GGA-PBE gives wurtzite InSb (P63mc) (remark: without LO-TO splitting) a top optical phonon of 166 cm⁻¹. In experiments on InSb (zinc blende, F-43m), the highest zone-centre phonon is 180 cm⁻¹ (Raman spectroscopy).
GGA-PBEsol predicts that hexagonal PbSb (P$\bar{6}$m2) (lattice parameters set to PbBi values) (remark: without LO-TO splitting) has a top optical phonon of 48 cm⁻¹.
PBE+SOC predicts that zinc blende AlSb (lattice parameters set to GaSb values) (remark: without LO-TO splitting) has a top optical phonon of 307 cm⁻¹. When unstrained AlSb (F-43m) is measured, the highest zone-centre phonon is 319 cm⁻¹ (infrared reststrahlen reflectivity).
PET-OMat-S (machine-learned potential) predicts that orthorhombic BiSnCuPd (Pmm2) (remark: without LO-TO splitting) has a top optical phonon of 212 cm⁻¹.